DFT results

* 4H-germanium, (0001) slab, H-passivated thin film, t = 20.0 Å: GGA-PBE work function Φ 4.33 eV
* ordered Mg0.5Zn0.5O (space group Pmc2_1, orthorhombic), Al at the Zn position (Al_{Zn}), substituted fraction x = 1/8: GGA-PBEsol unit cell dimension a 3.269 angstrom, unit cell dimension b 5.611 angstrom, lattice parameter c 5.169 angstrom, doped-site bond distance d_avg, averaged over the 4 nearest neighbours 1.802 angstrom, volumetric strain based on volume per atom 0.213 %
* AuCoSi2 (space group Pmn2_1, orthorhombic): GGA-PBEsol volume 13.8 Å³/atom
* TiO2 (space group P3221): GGA-PBE density 2.208 g/cm³, average nearest-neighbour interatomic distance 1.817 angstrom, unit cell dimension a 5.742 angstrom, lattice parameter c 6.310 angstrom, average bond length from Ti to its 4 closest atoms 1.817 angstrom [expt.: TiO2 (rutile, P42/mnm): density = 4260 kg/m³ (298 K)]
* β-gallium monoselenide, two-dimensional crystal, thickness of 3 layers: PBE+D3(BJ) EA 4.00 eV [expt.: GaSe (phase not stated): electron affinity = 3.35 eV]
* WC-type niobium(III) nitride, (11-20) slab, film thickness 13.2 Å: DFT-LDA (remark: doubtful: it includes the strain energy of another functional's geometry) E_surf 3.65 J m⁻²
* N2NbZr (space group P4/mmm, tetragonal): GGA-PBEsol (remark: doubtful: it includes the strain energy of another functional's geometry) formation energy referenced to the Fm-3m phases of ZrN and NbN 5.034 meV atom⁻¹
* AlInO3 (space group R3c, rhombohedral): MACE-MPA-0 (machine-learned potential) (remark: without LO-TO splitting) top zone-centre optical mode 650 cm^-1
* InN3Sc2 (space group I4/mmm, tetragonal), (110) slab, film thickness 4.5 Å: SevenNet-0 (machine-learned potential) E_surf 0.89 J m⁻²
* ordered WSe1.25Te0.75 (space group Pm, monoclinic), neutral W-on-Se antisite defect (W_{Se}) (site 2 of 5), simulation box of 24 atoms: PBE+rVV10L (remark: doubtful) net spin magnetization integrated over the cell 0.354 μB, highest spin magnetic moment among all atomic sites 0.141 μB
* CHfNNb (space group P-6m2, hexagonal), (11-20) slab, film thickness 7.4 Å: GGA-PBE mean density of states in a window of roughly ±0.2 eV centred on EF 0.300 states/eV per atom
* ordered Ta0.25Nb0.75NBr (space group P3m1, trigonal): SCAN mean density of states in a window of roughly ±0.4 eV centred on EF 0.436 states/eV per atom
* vacancy-ordered double perovskite cesium hexaiodozirconate, (111) slab, film thickness 13.3 Å: r2SCAN meta-GGA ionisation energy 5.90 eV
* ordered Hf0.75Zr0.25O2 (space group Pmm2, orthorhombic), neutral Hf vacancy defect (Vac_{Hf}) (site 2 of 2), simulation box of 24 atoms: r2SCAN meta-GGA net spin magnetization integrated over the cell 4 μB, highest spin magnetic moment among all atomic sites 0.744 μB
* S4VZr (space group Pc, monoclinic): DFT-LDA (remark: doubtful: it includes the strain energy of another functional's geometry) formation energy -1.31 eV per atom
* ferroelectric LiNbO3 (space group R3c), Cd substituting for Li, 1 in 8: r2SCAN meta-GGA (remark: doubtful: it includes the strain energy of another functional's geometry) energy of substitution 3.64 eV
* NiPdSi2 (space group Pmn2_1, orthorhombic), (010) slab, film thickness 10.7 Å: vdW-DF E_surf 1.49 J m⁻²
* Al5Ni (space group P2/m, monoclinic): r2SCAN meta-GGA mean density of states in a window of roughly ±0.2 eV centred on EF 0.354 states/eV per atom
* V3CN2 (space group P-3m1), (10-10) surface, 5.1 Å film: GGA-PBE theoretical bandgap energy 0.00 eV
* rhombohedral BiFeO3 (space group R3c): vdW-DF-cx highest spin magnetic moment among all atomic sites 3.728 μB [expt.: ordered moment = 3.75 μB (R3c, for Fe)]
* Al3Co (space group R-3m, rhombohedral), (11-20) slab, film thickness 8.4 Å: DFT-LDA (remark: doubtful: it includes the strain energy of another functional's geometry) E_surf 1.76 J m⁻²
* ordered Ta0.5Nb0.5SiC2 (space group P3m1, trigonal), Ga at the Si position (Ga_{Si}) (site 1 of 2), substituted fraction x = 1/8: GGA-PBEsol unit cell dimension a 3.229 angstrom, lattice parameter c 10.90 angstrom, doped-site bond distance d_avg, averaged over the 4 nearest neighbours 2.048 angstrom, volumetric strain based on volume per atom 1.086 %
* Nb2O8TaW (space group Cmm2, orthorhombic), (010) slab, film thickness 3.5 Å: GGA-PBEsol E_surf 1.37 J m⁻²
* Mg2O8Zr3 (space group P6_3mc, hexagonal), La at the Zr position (La_{Zr}), substituted fraction x = 1/6: GGA-PBE unit cell dimension a 6.547 angstrom, lattice parameter c 9.228 angstrom, doped-site bond distance d_avg, averaged over the 6 nearest neighbours 2.384 angstrom, volumetric strain based on volume per atom 0.876 %
* calcium difluoride (space group Fm-3m, cubic), (111) slab, film thickness 9.6 Å: GGA-PBE E_surf 0.37 J m⁻² [expt.: surface energy = 0.45 J/m² (single crystal, (111) face, low temperature, cleavage)]
* ordered Si0.75Ge0.25 (space group P-4m2, tetragonal): GGA-PBEsol Γ-point frequency of the computational cell's topmost phonon branch 486.9 cm^-1, mixing enthalpy (reference states: Ge and Si, both in space group Fd-3m) 13.46 meV atom⁻¹
* RuW (space group R-3m, rhombohedral), (11-20) slab, film thickness 4.1 Å: r²SCAN+SOC (remark: doubtful: it includes the strain energy of another functional's geometry) E_surf 2.89 J m⁻²
* As2AuBa2Pt (space group P-6m2, hexagonal): PET-MAD-S 1.6 (machine-learned potential) Hill shear modulus 29.79 GPa, isotropic Young's modulus in the Voigt–Reuss–Hill (VRH) scheme 76.40 GPa, elastic stiffness constant C11 114.9 GPa, elastic stiffness constant C12 52.43 GPa, elastic stiffness constant C13 32.97 GPa, elastic stiffness constant C33 77.30 GPa
* CMoTi (space group P3m1, trigonal): GGA-PBE mean density of states in a window of roughly ±0.2 eV centred on EF 0.627 states/eV per atom, mean carrier speed at the Fermi energy 2.081 10⁵ m/s
* zinc-blende HgSe (space group F-43m): PET-OMAD-S (machine-learned potential) longitudinal acoustic velocity (polycrystalline average) 2.910 km s⁻¹, shear sound speed (polycrystalline) 1.321 km s⁻¹, Debye temperature from elastic constants 144.6 K [expt.: Debye temperature = 151 K (from elastic constants, 10 MHz pulse-echo elastic constants)]
* Ta2Nb2CN3 (space group C2/m): r2SCAN meta-GGA (remark: doubtful: it includes the strain energy of another functional's geometry) formation energy -1.08 eV per atom
* CoFeLa2Si2 (space group P-4m2, tetragonal): GGA-PBEsol mean density of states in a window of roughly ±0.4 eV centred on EF 0.631 states/eV per atom